First-principles data

compound, space group, system, functional, volume [Å^3/atom], measured
Ga2InBiO6, R3, -, PBE, 12, -
PtPdGeSi, Pm, under 10 GPa pressure, PBE, 15, -
marcasite-type osmium diantimonide, -, uniaxial strain ∥ [100]: +2%, LDA, 21, "unstrained OsSb2 (Pnnm): volume 21.24 Å³/atom (298 K, diffraction)"
YInGaN3, Imm2, -, PET-MAD-S 1.6 (machine-learned potential), 12, -
c-hafnium dioxide, -, -, MACE-MPA-0+D3(BJ) (machine-learned potential), 11, volume 11.15 Å³/atom (diffraction)
Sr2Ta2Ir4Ga, C2/m, -, PET-MAD-S 1.6 (machine-learned potential), 22, -
hafnium titanate, I-4m2, -, PBE, 13, -
GeSi13, R3m, under biaxial strain of +1.2% in the (0001) plane, PET-OMat-S (machine-learned potential), 21, -
AlScN2, P3m1, -, PET-OMat-S+D3(BJ) (machine-learned potential), 12, -
BiK2SbF12, Cmmm, uniaxial strain ∥ [100]: +3%, PET-OMAD-S (machine-learned potential), 18, -
MoSSe, P-3m1, -, LDA, 18, -
HgSe, P3221, -, PET-OMat-S+D3(BJ) (machine-learned potential), 26, HgSe (F-43m): volume 28.07 Å³/atom (diffraction)